Calculated properties

BEEF-vdW predicts that infinite-layer LaNiO$_{2}$ has a polycrystalline shear modulus G of 58.9 GPa, an orientation-averaged Young's modulus of 155 GPa, an isotropic transverse contraction ratio of 0.314, an elastic stiffness constant C$_{11}$ of 269 GPa, an elastic stiffness constant C$_{12}$ of 123 GPa and an elastic stiffness constant C$_{13}$ of 61.7 GPa.

When MgSiO3 (R-3) is measured, the shear modulus is 132 GPa (single crystal, Brillouin spectroscopy at room conditions), the Poisson's ratio is 0.24 (akimotoite), the C11 is 472 GPa (ilmenite, single crystal), the C12 is 168 GPa (ilmenite structure, 298 K) and the C13 is 70 GPa (ilmenite structure, 298 K). When MgSiO3 (phase not stated) is measured, the Young's modulus is 90 GPa (ceramic). revPBE predicts that akimotoite (magnesium metasilicate) has a polycrystalline shear modulus G of 111 GPa, an orientation-averaged Young's modulus of 277 GPa, an isotropic transverse contraction ratio of 0.242, an elastic stiffness constant C$_{11}$ of 401 GPa, an elastic stiffness constant C$_{12}$ of 133 GPa and an elastic stiffness constant C$_{13}$ of 61.1 GPa.

SCAN predicts that AuGa$_{2}$ in Fm$\bar{3}$m has a polycrystalline shear modulus G of 24.9 GPa, an orientation-averaged Young's modulus of 68.8 GPa, an isotropic transverse contraction ratio of 0.384, an elastic stiffness constant C$_{11}$ of 123 GPa, an elastic stiffness constant C$_{12}$ of 86.5 GPa and an elastic stiffness constant C$_{13}$ of 86.5 GPa.

DFT-r2SCAN gives BaV$_{6}$O$_{11}$ in P6$_{3}$/mmc a polycrystalline shear modulus G of 94.4 GPa, an orientation-averaged Young's modulus of 245 GPa, an isotropic transverse contraction ratio of 0.298, an elastic stiffness constant C$_{11}$ of 351 GPa, an elastic stiffness constant C$_{12}$ of 172 GPa and an elastic stiffness constant C$_{13}$ of 125 GPa.

DFT (LDA) predicts that rhombohedral perovskite praseodymium aluminate has a polycrystalline shear modulus G of 118 GPa, an orientation-averaged Young's modulus of 299 GPa, an isotropic transverse contraction ratio of 0.268, an elastic stiffness constant C$_{11}$ of 367 GPa, an elastic stiffness constant C$_{12}$ of 157 GPa and an elastic stiffness constant C$_{13}$ of 113 GPa.

In experiments on Be3Al2Si6O18 (P6/mcc), the shear modulus is 79.2 GPa (beryl, single crystal, 298 K), the Poisson's ratio is 0.306 (beryl, single crystal, 298 K, sample of density 2.724 g/cm3, Hill average from single-crystal elastic constants, ultrasonic pulse), the C11 is 280 GPa (beryl, single crystal, adiabatic), the C12 is 128.9 GPa (hexagonal, single crystal, 298 K) and the C13 is 114.5 GPa (beryl, single crystal, 298 K). DFT-PBE predicts that beryl (Be$_{3}$Al$_{2}$Si$_{6}$O$_{18}$) has a polycrystalline shear modulus G of 72.2 GPa, an orientation-averaged Young's modulus of 190 GPa, an isotropic transverse contraction ratio of 0.313, an elastic stiffness constant C$_{11}$ of 285 GPa, an elastic stiffness constant C$_{12}$ of 121 GPa and an elastic stiffness constant C$_{13}$ of 112 GPa.

In the lab, DyVO4 (I41/amd) shows a C11 of 242 GPa (tetragonal I4_1/amd, 298 K, Brillouin scattering) and a C12 of 50 GPa. DFT-PBE gives DyVO4 in I41/amd a polycrystalline shear modulus G of 49.8 GPa, an orientation-averaged Young's modulus of 132 GPa, an isotropic transverse contraction ratio of 0.329, an elastic stiffness constant C$_{11}$ of 231 GPa, an elastic stiffness constant C$_{12}$ of 44.6 GPa and an elastic stiffness constant C$_{13}$ of 82.8 GPa.

SCAN gives cerium monosulfide in Fm$\bar{3}$m a polycrystalline shear modulus G of 45.9 GPa, an orientation-averaged Young's modulus of 114 GPa, an isotropic transverse contraction ratio of 0.244, an elastic stiffness constant C$_{11}$ of 201 GPa, an elastic stiffness constant C$_{12}$ of 10.9 GPa and an elastic stiffness constant C$_{13}$ of 10.9 GPa.

BLYP predicts that Cs$_{2}$W$_{3}$O$_{9}$(TeO$_{3}$) in P6$_{3}$ has a polycrystalline shear modulus G of 18.9 GPa, an orientation-averaged Young's modulus of 49.1 GPa, an isotropic transverse contraction ratio of 0.301, an elastic stiffness constant C$_{11}$ of 118 GPa, an elastic stiffness constant C$_{12}$ of 51.7 GPa and an elastic stiffness constant C$_{13}$ of 20.0 GPa.

In experiments on Ca(OH)2 (P-3m1), the shear modulus is 20.9 GPa (single crystal, Brillouin scattering), the Young's modulus is 52.2 GPa (single crystal, Brillouin scattering), the Poisson's ratio is 0.305, the C11 is 102.8 GPa (single crystal, Brillouin scattering), the C12 is 32.1 GPa (single crystal, Brillouin scattering) and the C13 is 8.4 GPa (single crystal, Brillouin scattering). revPBE+D3 predicts that portlandite (calcium hydroxide) has a polycrystalline shear modulus G of 25.4 GPa, an orientation-averaged Young's modulus of 63.2 GPa, an isotropic transverse contraction ratio of 0.241, an elastic stiffness constant C$_{11}$ of 104 GPa, an elastic stiffness constant C$_{12}$ of 31.8 GPa and an elastic stiffness constant C$_{13}$ of 15.2 GPa.

Experimentally, Cr2O3 (R-3c) has a shear modulus of 123.2 GPa (α-Al2O3 type (trigonal), single crystal, 293 K, Hill average, ultrasonic pulse), a Young's modulus of 276 GPa (probably elevated), a Poisson's ratio of 0.276 (α-Al2O3 type (trigonal), single crystal, 293 K, Hill average, ultrasonic pulse), a C11 of 374 GPa (eskolaite, 298 K), a C12 of 148 GPa (eskolaite, 298 K) and a C13 of 175 GPa (single crystal). r2SCAN+rVV10 gives chromia in R$\bar{3}$c a polycrystalline shear modulus G of 118 GPa, an orientation-averaged Young's modulus of 304 GPa, an isotropic transverse contraction ratio of 0.289, an elastic stiffness constant C$_{11}$ of 370 GPa, an elastic stiffness constant C$_{12}$ of 157 GPa and an elastic stiffness constant C$_{13}$ of 186 GPa.

In the lab, YbAgGe (P-62m) shows a C11 of 61.8 GPa (ZrNiAl type, single crystal, 4.2 K, ultrasonic phase comparison). vdW-DF2 gives YbAgGe in P$\bar{6}$2m a polycrystalline shear modulus G of 13.9 GPa, an orientation-averaged Young's modulus of 37.9 GPa, an isotropic transverse contraction ratio of 0.359, an elastic stiffness constant C$_{11}$ of 61.3 GPa, an elastic stiffness constant C$_{12}$ of 27.0 GPa and an elastic stiffness constant C$_{13}$ of 46.7 GPa.

In experiments on Ge (Fd-3m), the shear modulus is 54.5 GPa (isotropic aggregate from single-crystal data), the Young's modulus is 130 GPa, the Poisson's ratio is 0.278 (close to -s12/s11, cube-axis value), the C11 is 128.5 GPa (cubic, 298 K) and the C12 is 48.3 GPa (single crystal, 298 K, adiabatic). vdW-DF-cx predicts that alpha-germanium has a polycrystalline shear modulus G of 48.1 GPa, an orientation-averaged Young's modulus of 116 GPa, an isotropic transverse contraction ratio of 0.209, an elastic stiffness constant C$_{11}$ of 113 GPa, an elastic stiffness constant C$_{12}$ of 43.4 GPa and an elastic stiffness constant C$_{13}$ of 43.4 GPa.

rVV10 predicts that dicalcium nitride in R$\bar{3}$m has a polycrystalline shear modulus G of 16.1 GPa, an orientation-averaged Young's modulus of 42.0 GPa, an isotropic transverse contraction ratio of 0.305, an elastic stiffness constant C$_{11}$ of 103 GPa, an elastic stiffness constant C$_{12}$ of 28.4 GPa and an elastic stiffness constant C$_{13}$ of 6.6 GPa.

Measurements on TaV2 (Fd-3m) find a shear modulus of 47.8 GPa (10 K, resonant ultrasound spectroscopy) and a Poisson's ratio of 0.375 (300 K, resonant ultrasound spectroscopy). Measurements on TaV2 (alloy, Im-3m) find a Young's modulus of 143.8 GPa (295 K, resonant ultrasound spectroscopy). DFT-r2SCAN predicts that C15 TaV$_{2}$ has a polycrystalline shear modulus G of 32.0 GPa, an orientation-averaged Young's modulus of 91.4 GPa, an isotropic transverse contraction ratio of 0.427, an elastic stiffness constant C$_{11}$ of 268 GPa, an elastic stiffness constant C$_{12}$ of 179 GPa and an elastic stiffness constant C$_{13}$ of 179 GPa.

When NbC (Fm-3m) is measured, the shear modulus is 200 GPa (cubic, 293 K), the Young's modulus is 580 GPa, the Poisson's ratio is 0.229, the C11 is 620 GPa (rock salt, single crystal) and the C12 is 200 GPa (rock salt, single crystal). r2SCAN+D4 predicts that rock salt niobium carbide in Fm$\bar{3}$m has a polycrystalline shear modulus G of 218 GPa, an orientation-averaged Young's modulus of 532 GPa, an isotropic transverse contraction ratio of 0.220, an elastic stiffness constant C$_{11}$ of 691 GPa, an elastic stiffness constant C$_{12}$ of 129 GPa and an elastic stiffness constant C$_{13}$ of 129 GPa.

BLYP predicts that skutterudite rhodium triarsenide has a polycrystalline shear modulus G of 65.7 GPa, an orientation-averaged Young's modulus of 160 GPa, an isotropic transverse contraction ratio of 0.220, an elastic stiffness constant C$_{11}$ of 188 GPa, an elastic stiffness constant C$_{12}$ of 48.8 GPa and an elastic stiffness constant C$_{13}$ of 48.8 GPa.

As measured, KPb2Cl5 (P21/c) has a shear modulus of 14.3 GPa (monoclinic, G66 component) and a Young's modulus of 29.9 GPa (single crystal, E1, along axis 1, approximate). LAK predicts that potassium lead chloride in P2$_{1}$/c has a polycrystalline shear modulus G of 11.9 GPa, an orientation-averaged Young's modulus of 31.0 GPa, an isotropic transverse contraction ratio of 0.305, an elastic stiffness constant C$_{11}$ of 44.6 GPa, an elastic stiffness constant C$_{12}$ of 19.8 GPa and an elastic stiffness constant C$_{13}$ of 21.8 GPa.

In the lab, Fe2O3 (R-3c) shows a shear modulus of 91 GPa (hematite, 298 K, isotropic average), a Young's modulus of 228 GPa (298 K), a Poisson's ratio of 0.308 (hematite, polycrystal, 298 K, ultrasonic interferometry) and a C11 of 355.9 GPa (single crystal, 298 K, ultrasonic). vdW-DF3-opt2 gives alpha-Fe2O3 in R-3c a polycrystalline shear modulus G of 74.8 GPa, an orientation-averaged Young's modulus of 196 GPa, an isotropic transverse contraction ratio of 0.313, an elastic stiffness constant C$_{11}$ of 288 GPa, an elastic stiffness constant C$_{12}$ of 132 GPa and an elastic stiffness constant C$_{13}$ of 116 GPa.

r2SCAN+rVV10 predicts that manganese metasilicate in P2$_{1}$/c has a polycrystalline shear modulus G of 48.6 GPa, an orientation-averaged Young's modulus of 123 GPa, an isotropic transverse contraction ratio of 0.269, an elastic stiffness constant C$_{11}$ of 209 GPa, an elastic stiffness constant C$_{12}$ of 94.7 GPa and an elastic stiffness constant C$_{13}$ of 83.2 GPa.

In the lab, ZnS (P63mc) shows a shear modulus of 33.3 GPa (single crystal), a Young's modulus of 87.3 GPa (single crystal), a Poisson's ratio of 0.31 (single crystal), a C11 of 131.2 GPa, a C12 of 66.3 GPa and a C13 of 50.9 GPa. B3LYP gives wurtzite zinc sulfide in P6$_{3}$mc a polycrystalline shear modulus G of 34.7 GPa, an orientation-averaged Young's modulus of 88.8 GPa, an isotropic transverse contraction ratio of 0.282, an elastic stiffness constant C$_{11}$ of 117 GPa, an elastic stiffness constant C$_{12}$ of 48.7 GPa and an elastic stiffness constant C$_{13}$ of 35.8 GPa.

r2SCAN0 gives D024 TiNi$_{3}$ a polycrystalline shear modulus G of 114 GPa, an orientation-averaged Young's modulus of 295 GPa, an isotropic transverse contraction ratio of 0.287, an elastic stiffness constant C$_{11}$ of 398 GPa, an elastic stiffness constant C$_{12}$ of 158 GPa and an elastic stiffness constant C$_{13}$ of 138 GPa.

As measured, Er (P63/mmc) has a shear modulus of 28.2 GPa (single crystal, Hill average of measured single-crystal constants), a Young's modulus of 73.4 GPa (hcp), a Poisson's ratio of 0.237 (polycrystal, 295 K), a C11 of 86.3 GPa (hcp, single crystal, 298 K), a C12 of 30.5 GPa (hcp, single crystal, 298 K) and a C13 of 22.7 GPa (hcp, single crystal, 298 K). DFT-PBE gives erbium in P6$_{3}$/mmc a polycrystalline shear modulus G of 29.8 GPa, an orientation-averaged Young's modulus of 73.1 GPa, an isotropic transverse contraction ratio of 0.226, an elastic stiffness constant C$_{11}$ of 84.6 GPa, an elastic stiffness constant C$_{12}$ of 25.9 GPa and an elastic stiffness constant C$_{13}$ of 22.5 GPa.

Experimentally, EuB6 (Pm-3m) has a C11 of 415 GPa (single crystal, 200 K, ultrasonic) and a C12 of 42 GPa (single crystal, 200 K, ultrasonic). LAK predicts that europium hexaboride in Pm$\bar{3}$m has a polycrystalline shear modulus G of 116 GPa, an orientation-averaged Young's modulus of 279 GPa, an isotropic transverse contraction ratio of 0.201, an elastic stiffness constant C$_{11}$ of 449 GPa, an elastic stiffness constant C$_{12}$ of 8.2 GPa and an elastic stiffness constant C$_{13}$ of 8.2 GPa.